## titanium orthosilicate in No. 65
DFT-PBEsol results
bulk modulus: 257 GPa

## Hf1 Mo1 Ta1 W1 in No. 99
PET-OMat-S (machine-learned potential) results
bulk modulus: 186 GPa

## Li1 N1 Sr1 in No. 131
DFT (LDA) results
calculated band gap: 0.3 eV

## Mg2 O3 Zn1 in No. 139, uniaxial [110] strain of -1.2%
GW (G0W0 from r2SCAN) results
calculated smallest direct gap: 5.803 eV

## C4 V3 in No. 71
DFT-PBEsol results
calculated band gap: 0.0 eV

## Al3 Pd1 Ti2 in No. 166
PET-OMat-S (machine-learned potential) results
lowest optical phonon at the zone centre (negative if imaginary): 107.5 cm⁻¹

## HfPt2S4Se2 in P-3m1
hybrid DFT (HSE06) results
calculated smallest direct gap: 1.722 eV

## CoSb2-type iridium pernitride, +2.4% axial strain along [010] at fixed cross-section
hybrid DFT (HSE06) results
calculated band gap: 1.2 eV

## Si2 Ta1 Ti1 in No. 31
rMS-RPBEl results
calculated band gap: 0.0 eV

## Cu1 Ga1 La1 Sr1 in No. 216
DFT-PBEsol results
elastic constant C44: 27.93 GPa
Drude plasma energy (mean over directions): 4.294 eV
resistivity times mean free path, ρλ (mean over directions): 14.50 10⁻¹⁶ Ω m²
Poisson's ratio (Hill average): 0.287
longitudinal speed of sound in a polycrystal: 3.648 km/s
transverse speed of sound in a polycrystal: 1.994 km/s

## Hf6 N2 O1 in No. 162, pressure: 5 GPa
AM05 results
density of states within about 0.2 eV of the Fermi level: 0.658 states/eV per atom

## L12 TaIr₃ in No. 221, pressure: 2 GPa
HSE12 results
volume: 15 Å³ per atom
experiment: TaIr3 (Pm-3m) at ambient pressure: volume = 14.67 Å³/atom (diffraction)

## Al1 O4 Sc1 Zn1 in No. 74
hybrid DFT (HSE06) results
calculated band gap: 5.2 eV

## Ir2 Ru1 W1 in No. 119
DFT-PBEsol results
formation energy: -0.2 eV per atom

## Ag1 Ge2 Ni1 Y1 in No. 119
DFT (r2SCAN) results
density of states within about 0.2 eV of the Fermi level: 0.394 states/eV per atom
Drude plasma energy (mean over directions): 4.902 eV
Drude plasma energy (in the basal plane): 4.328 eV
Drude plasma energy (along c): 5.884 eV
resistivity times mean free path, ρλ (mean over directions): 13.54 10⁻¹⁶ Ω m²
resistivity times mean free path, ρλ (in the basal plane): 17.00 10⁻¹⁶ Ω m²

## C1 Hf2 N3 Ta2 in No. 156, at the lattice parameters of Hf₂Zr₂CN₃
SG4 results
density of states within about 0.2 eV of the Fermi level: 0.361 states/eV per atom

## CdSn4Te5 in I4/mmm
hybrid DFT (HSE06) results
formation energy: -0.3 eV per atom

## Pb5SSe2Te2 in R-3m
PET-OMat-S (machine-learned potential) results
elastic constant C44: 33.26 GPa
Poisson's ratio (Hill average): 0.296
longitudinal speed of sound in a polycrystal: 2.985 km/s
transverse speed of sound in a polycrystal: 1.607 km/s
elastic Debye temperature: 169.2 K

## ordered CaBr₀.₅Cl₃.₅ in No. 1
DFT-PBEsol results
mean electronic relative permittivity: 4.081
long-wavelength refractive index (mean over directions): 2.020

## O2 S2 Sb4 Se1 Te1 in No. 8
r2SCAN+D3(BJ) results
volume: 24 Å³ per atom

## Fe5Sn in Cmmm
hybrid DFT (HSE06) results
magnetic moment: 2.4 μB per atom

## Ce4 Ge3 Mn4 Si1 in No. 107
DFT-PBEsol results
bulk modulus: 92 GPa

## H1 Te1 Tl1 in No. 2
DFT (LDA) results
remark: without LO-TO splitting
highest zone-center phonon: 4154 cm⁻¹

## BaOBr in C2/m
r2SCAN+D3(BJ) results
remark: doubtful: two programs disagree under rVV10
electron effective mass: 1.13 electron masses